Computed values

r²SCAN+rVV10 gives gallium monosulfide (GaS) in R-3m, No. 166 an electrons per atom (filled shells, Ga 4s) of 1.0, a band centre from the valence band top (filled shells, Ga 4s) of -7.01 eV, an electrons per atom (filled shells, Ga 4p) of 1.8, an electrons per atom (filled shells, S 3p) of 4.5 and a band centre from the valence band top (filled shells, S 3p) of -3.50 eV. r2SCAN meta-GGA gives NdPmO2Se in P3m1 (remark: 4f levels left out) an energy above hull of 1 meV/atom and a density of 6.88 g/cm³. r2SCAN meta-GGA gives Hf2NiZn3 in Pmm2, No. 25 a resistivity times mean free path along worst axis of 21.9 ×10⁻¹⁶ Ω m². r2SCAN meta-GGA gives Ru5RhAl6 in Cmmm a nearest neighbours (Ru–Al) of 2.57 Å and a nearest neighbours (Rh–Al) of 2.58 Å. r2SCAN meta-GGA predicts that NiAuAl in I4mm, No. 107 has a quadrupole coupling size (Al) of 3.58 MHz and a highest NQR line (Al) of 1.07 MHz. r2SCAN meta-GGA predicts that Bi6Ti3TeO18 in P1, No. 1 has a distance to the next valence band of 0.01 eV. r2SCAN meta-GGA predicts that Cu2SBr2 in C2/m, No. 12 has a wavelength (dip in reflectance) of 720 nm and a reflectance (dip in reflectance) of 9 %. r2SCAN meta-GGA gives ScZn3 in Fm-3m a formation energy of -0.31 eV per atom. r²SCAN+U predicts that Mg14ZnFeO16 in Pmmm, No. 47 has a gap slope with pressure of 37.6 meV/GPa, a calculated gap slope with log volume of -6.36 eV, a log moment slope with log volume of 0.04 and a hydrostatic bulk modulus of 169 GPa. r²SCAN+rVV10 gives Au2RuBr6 in C2/c, No. 15 a magnetic moment of 0.00 μB per atom. r2SCAN meta-GGA gives Na4CuAuAs2 in C2/m, No. 12 a formation energy of -0.54 eV per atom. r2SCAN meta-GGA gives Ca4AuSnN2 in Amm2, No. 38 (remark: metallic, and in good metals electrons carry most of the heat) a bulk over shear modulus of 1.80, a longitudinal sound speed of 4.41 km/s, a transverse sound speed of 2.49 km/s, a mean sound speed of 2.77 km/s, a Debye temperature of 299 K and a minimum lattice thermal conductivity of 0.69 W/(m K). r²SCAN+rVV10 predicts that C2H6KNO4S2 in P21/c, No. 14 has an electrons per atom (filled shells, N 2p) of 4.1, a band centre from the valence band top (filled shells, N 2p) of -2.48 eV, an electrons per atom (filled shells, H 1s) of 0.6, a band centre from the valence band top (filled shells, H 1s) of -4.96 eV, an electrons per atom (filled shells, S 3p) of 1.5 and a band centre from the valence band top (filled shells, S 3p) of -6.30 eV. r²SCAN + spin-orbit coupling gives Cs2TeI2Cl4 in I4/mmm, No. 139 a valence spin splitting of 0.00 meV, a valence spin splitting coefficient α of 0.00 eV Å, a conduction spin splitting of 0.00 meV and a conduction spin splitting coefficient α of 0.00 eV Å. r2SCAN meta-GGA gives Na6(SO4)2IF in Fm-3m, No. 225 an electron effective mass of 0.49 electron masses. r2SCAN meta-GGA gives SrAg12 in I4/mmm a resistivity times mean free path along worst axis of 14.1 ×10⁻¹⁶ Ω m². r²SCAN+rVV10 predicts that K2RhCl6 in Fm-3m, No. 225 has a formation energy of -1.50 eV per atom. r²SCAN+rVV10 gives NH4Li(NH3)4PNH2S3·NH3 in P-1 a volume of 9.4 Å³ per atom. Experiment gives NH4Li(NH3)4PNH2S3·NH3 (P-1) a volume of 9.97 Å³/atom (diffraction). r2SCAN meta-GGA gives Ho3PON4 in I4/mcm, No. 140 a field gradient Vzz (P) of -1.50 ×10²¹ V/m², a field gradient's asymmetry (P) of 0.00, a field gradient Vzz (O) of 1.49 ×10²¹ V/m², a field gradient's asymmetry (O) of 0.00, a quadrupole coupling size (O) of 0.922 MHz and a highest NQR line (O) of 0.277 MHz. r²SCAN+rVV10 gives Cs2NaSnSb2 in Ibam, No. 72 a unscreened plasma energy of free electrons of 1.78 eV, a least unscreened plasma energy over polarisations of 0.24 eV, a lowest plasmon of 0.79 eV, an interband onset of 1.22 eV, a width of clear window above plasmon of 0.42 eV and a sunlight absorbed by an opaque piece of 66 %. r2SCAN meta-GGA gives BaRuIrSi2 in I-4m2 an elastic constant (C11) of 211 GPa, an elastic constant (C12) of 80.7 GPa, an elastic constant (C13) of 41.2 GPa, an elastic constant (C33) of 73.5 GPa, an elastic constant (C44) of 58.7 GPa and an elastic constant (C66) of 102 GPa. r²SCAN+rVV10 gives Cs3Sn2I4Br3 in Imm2, No. 44 a mean Bader basin volume (Cs) of 42.9 Å³, a mean Bader basin volume (Sn) of 22.8 Å³, a mean Bader basin volume (I) of 55.7 Å³ and a mean Bader basin volume (Br) of 41.4 Å³. r2SCAN meta-GGA gives TaNb6Zn in Pm-3, No. 200 a shear modulus of 54.5 GPa, a Young's modulus of 148 GPa, a Poisson ratio of 0.36, a density of 9.41 g/cm³, a hydrostatic bulk modulus of 174 GPa and a universal anisotropy index of 0.00. r2SCAN meta-GGA predicts that La2ZnHfO6 in R-3, No. 148 has a nearest neighbours (Hf–O) of 2.07 Å, a nearest neighbours (Zn–O) of 2.10 Å and a nearest neighbours (La–O) of 2.37 Å. r2SCAN meta-GGA gives BaSr5Ag6 in Cmmm, No. 65 a permittivity at 633 nm (ε1) of 1.4 and a permittivity at 633 nm (ε2) of 7.8. r²SCAN shifted to the HSE06 gap gives Ca2InRuO6 in P21/c, No. 14 a refractive index at long wavelengths of 2.28, an electronic permittivity of 5.20, a refractive index at 589 nm of 2.43, a birefringence at long wavelengths of 0.049, a birefringence at 589 nm of 0.080 and an onset of direct absorption at 1 per μm of 2.79 eV. r2SCAN meta-GGA predicts that ytterbium oxide selenide (Yb2O2Se) in P-3m1, No. 164 has a mean Bader basin volume (Yb) of 13.2 Å³, a mean Bader basin volume (O) of 13.8 Å³ and a mean Bader basin volume (Se) of 29.0 Å³. r2SCAN meta-GGA predicts that LaYMg4 in F-43m, No. 216 has an absorption of a small sphere in water (400 to 700 nm) of 23 μm²/μm³ and an absorption of a small sphere in water (700 to 1350 nm) of 5.4 μm²/μm³. r2SCAN meta-GGA predicts that La6AuSn2 in P-62m, No. 189 has an electrons per atom (filled shells, Sn 5s) of 1.4, a band centre from the Fermi level (filled shells, Sn 5s) of -6.95 eV, an electrons per atom (filled shells, Sn 5p) of 2.9 and a band centre from the Fermi level (filled shells, Sn 5p) of -1.63 eV. r2SCAN meta-GGA predicts that CaAg10Zn2 in Fmmm, No. 69 has an electrons per atom (filled shells, Ag 4d) of 9.9, a band centre from the Fermi level (filled shells, Ag 4d) of -4.91 eV, an electrons per atom (filled shells, Zn 3d) of 10 and a band centre from the Fermi level (filled shells, Zn 3d) of -7.69 eV. r²SCAN+U shifted to the HSE06 gap predicts that CaNi2O4 in P2/c has a calculated onset above band gap of 0.22 eV, an onset of direct absorption at 10 per μm of 2.77 eV, a direct absorption at 589 nm of 0.00 per μm and an efficiency of an ideal solar cell 0.5 μm thick by direct absorption of 13.3 %. r²SCAN+rVV10 gives Sb3Te in R-3m a bulk modulus of 60 GPa.